Computed values

[PBE] CoIr in R-3m, rhombohedral, (11-20) facet, 9.2 Å film: magnetization M = 0.87 μB/atom
[r2SCAN] NiFe in C2/m: magnetization M = 1.75 μB/atom [experimental value: Fe0.5Ni0.5 (alloy, Fm-3m): saturation moment per atom = 1.65 μB (magnetisation)]
[LDA] CoZnOS in P3m1, (11-20) surface, 5.2 Å film: magnetization M = 0.75 μB/atom
[PBEsol] Mn3Sn in P63/mmc, (0001) surface, 6.4 Å film: magnetization M = 1.48 μB/atom
[HSEsol] VLi2O2F, (100)-oriented film, about 9 Å thick (on the ordered crystal's own axes), with Ni for the outermost V: magnetization M = 0.25 μB/atom
[rSCAN] Ti2MnFe9N3 in P-3m1 (remark: doubtful): magnetization M = 1.38 μB/atom
[r²SCAN+rVV10] FeMnPBr in Pmm2, orthorhombic, two-dimensional crystal, 4 layers: magnetization M = 1.44 μB/atom
[PW91] L10 GaMn in P4/mmm, tetragonal, (110) facet, 11.3 Å film: magnetization M = 1.21 μB/atom
[PBE] CoPd3 in Pm-3m, (111) surface, 8.9 Å film: magnetization M = 0.79 μB/atom
[PBE] Cr2NaS4 in P2/m, monoclinic, (110) facet, 9.0 Å film: magnetization M = 0.71 μB/atom
[RPBE] NiCoRu in P21/m, monoclinic, (100) facet, 8.7 Å film: magnetization M = 0.81 μB/atom
[r²SCAN+rVV10] BaCo2As2 in I4/mmm, (101) surface, 3.7 Å film (remark: doubtful): magnetization M = 0.62 μB/atom